Calculated properties

At the r2SCAN+rVV10 level, L12 AlZr₃ shows a mean atomic volume of 20.8 Å³/atom. Experimentally, it has a volume of 21.18 Å³/atom (diffraction).

According to optB88-vdW, niobium tin carbide MAX phase (P6₃/mmc) has a mean atomic volume of 16.1 Å³/atom.

According to r2SCAN0, Fe2P-type Pt₂Ge has a mean atomic volume of 15.1 Å³/atom.

According to PBE, ScPd (Pm-3m) has a mean atomic volume of 18.2 Å³/atom. In experiments on it, the volume is 17.69 Å³/atom (diffraction).

According to RPBE, C16 Zr2Ni (I4/mcm) has a mean atomic volume of 18.9 Å³/atom. In experiments on Zr2Ni (I4/mcm), the volume is 18.47 Å³/atom (diffraction).

At the HSE06 level, TiP-type molybdenum monocarbide shows a mean atomic volume of 10.2 Å³/atom.

According to r2SCAN, neodymium hexaboride (Pm3̄m) has a mean atomic volume of 10.1 Å³/atom. Experiment gives NdB6 (Pm-3m) a volume of 10.05 Å³/atom (diffraction).

At the BLYP level, B2 AlPd shows a mean atomic volume of 15.2 Å³/atom.

At the PBEsol level, BaSn2S5 (Pccn) shows a mean atomic volume of 24.9 Å³/atom. As measured, it has a volume of 25.21 Å³/atom (293 K, diffraction).

According to RPBE, Co3O4 (Fd-3m) has a mean atomic volume of 9.8 Å³/atom. As measured, it has a volume of 9.43 Å³/atom (296 K, diffraction).

According to revPBE+D3, rock salt lithium bromide (Fm3̄m) has a mean atomic volume of 19.0 Å³/atom. Measurements on it find a volume of 20.81 Å³/atom (diffraction).

At the r2SCAN0 level, Pt₃Li₂B (P4₃32) shows a mean atomic volume of 12.8 Å³/atom. Experimentally, Pt3Li2B (P4332) has a volume of 12.84 Å³/atom (diffraction).

At the SCAN level, AuLa (Pnma) shows a mean atomic volume of 27.1 Å³/atom.

At the AM05 level, Ga₂Au (Fm3̄m) shows a mean atomic volume of 18.7 Å³/atom. Experimentally, it has a volume of 18.57 Å³/atom (diffraction).

According to r2SCAN0, N₆H₂₄Sb₄S₃O₁₂F₁₂ (P3) has a mean atomic volume of 10.2 Å³/atom.

At the r2SCAN0 level, PbB4O7 (Pmn21) shows a mean atomic volume of 8.4 Å³/atom. As measured, PbB4O7 (Pmn21) has a volume of 8.58 Å³/atom (293 K, diffraction).

According to LDA, GaHfNi₂ (Fm3̄m) has a mean atomic volume of 13.1 Å³/atom. In the lab, GaHfNi2 (Fm-3m) shows a volume of 13.81 Å³/atom (diffraction).

At the LAK level, TlAsSe₂ (P2₁/c) (remark: it relaxed far from the starting structure) shows a mean atomic volume of 32.1 Å³/atom. In experiments on it, the volume is 27.29 Å³/atom (293 K, diffraction).

At the revPBE level, chalcopyrite silver aluminum diselenide (I4̄2d) shows a mean atomic volume of 26.0 Å³/atom. When it is measured, the volume is 23.83 Å³/atom (diffraction).

According to r2SCAN, AlB2-type lutetium diboride has a mean atomic volume of 11.1 Å³/atom. In experiments on it, the volume is 11.26 Å³/atom (diffraction).

According to r2SCAN, Ag₂Lu (I4/mmm) has a mean atomic volume of 20.1 Å³/atom.

At the HSE06+D3 level, chalcopyrite zinc silicon phosphide shows a mean atomic volume of 18.4 Å³/atom.

At the r2SCAN0 level, cesium-I shows a mean atomic volume of 124.8 Å³/atom. Experimentally, it has a volume of 110.45 Å³/atom (5 K, diffraction).

At the RPBE level, AlTaNi₂ (Fm3̄m) shows a mean atomic volume of 13.7 Å³/atom.